rutile-type TeO2
functional: r2SCAN+rVV10
formation energy: -0.8 eV per atom
lab value: TeO2 (P41212): formation enthalpy -322.7 kJ/mol, or -1.115 eV per atom

Hf2B (C2/m)
functional: r2SCAN
formation energy: -0.5 eV per atom

Al1 Cr1 Fe1 Sc1 Te6 (P-1)
functional: r2SCAN+rVV10
largest atomic moment: 3.16 μB
magnetisation: 0.00 T
size of the spin polarisation at Fermi level: 0.00 %
lead of parallel spins over the best other order: -77 meV per magnetic atom

Al1 Be4 N1 O4 (R-3m)
functional: diffusion Monte Carlo on cohesion (with LDA's fixed nodes, against r2SCAN)
correction by diffusion Monte Carlo to the cohesive energy: -0.16 eV per atom

F7 Na2 Os1 (P2_1/c)
functional: r2SCAN
remark: the magnetic order is undecided
magnetic moment: 0.1 μB per atom

BaSrY2S5 (P4/mmm)
functional: r2SCAN
magnetic moment: 0.0 μB per atom

MgMn3Ni4 (Im-3m)
functional: r2SCAN
volume: 13 Å³ per atom

Cu3 Ga5 N4 V12 (21-31) (R3)
functional: r2SCAN
surface energy: 2.6 J/m²

MgBe4Se5 (Cc)
functional: r2SCAN+rVV10
magnetic moment: 0.0 μB per atom

B1 Bi1 Cr1 P1 Te6 (P-1)
functional: r2SCAN+rVV10
volume: 29 Å³ per atom

Co5 Fe11 (Pm-3m)
functional: r2SCAN
largest atomic moment: 2.91 μB
magnetisation: 2.45 T
size of the spin polarisation at Fermi level: 38 %
lead of parallel spins over the best other order: 108 meV per magnetic atom

Br1 I1 Sc1 (R3m)
functional: r2SCAN+rVV10
remark: the magnetic order is undecided
largest atomic moment: 0.55 μB
magnetisation: 0.13 T
lead of parallel spins over the best other order: 0.0 meV per magnetic atom